crystal	symmetry	method	result	experiment
tetragonal ZrTaAl2	P4/mmm	PET-OMAD-S (machine-learned potential)	shear modulus (Hill average) 63.44 GPa; Young's modulus (Hill average) 164.0 GPa; Poisson's ratio (Hill average) 0.292; longitudinal speed of sound in a polycrystal 5.282 km/s; transverse speed of sound in a polycrystal 2.861 km/s; elastic Debye temperature 366.3 K	-
cubic VN	Fm-3m	CHGNet 0.3.0 (machine-learned potential)	shear modulus (Hill average) 12.24 GPa; Young's modulus (Hill average) 36.06 GPa; elastic constant C11 284.4 GPa; elastic constant C12 187.4 GPa; elastic constant C44 2.30 GPa; Poisson's ratio (Hill average) 0.473	shear modulus = 142 GPa (NaCl type), Young's modulus = 357 GPa (NaCl type); VN (Fm-3m): C11 = 533 GPa (film, line-focus acoustic microscopy), C12 = 135 GPa (film, line-focus acoustic microscopy), Poisson's ratio = 0.256 (film, VRH average of measured elastic constants); VN (cubic, Fm-3m): C44 = 132 GPa (epitaxial single-crystal film on MgO(001), 2.6 um thick, SAW velocity directional variation)
cubic SnSiO4	F-43m	GGA-PBE	shear modulus (Hill average) 21.74 GPa; Young's modulus (Hill average) 60.97 GPa; elastic constant C11 118.8 GPa; elastic constant C12 96.70 GPa; elastic constant C44 34.14 GPa	-
rhombohedral Ru2CoPdSi8	R3m	MACE-MPA-0 (machine-learned potential)	shear modulus (Hill average) 11.04 GPa; Young's modulus (Hill average) 32.35 GPa; elastic constant C11 171.0 GPa; elastic constant C12 135.0 GPa; elastic constant C13 155.2 GPa; elastic constant C33 193.2 GPa	-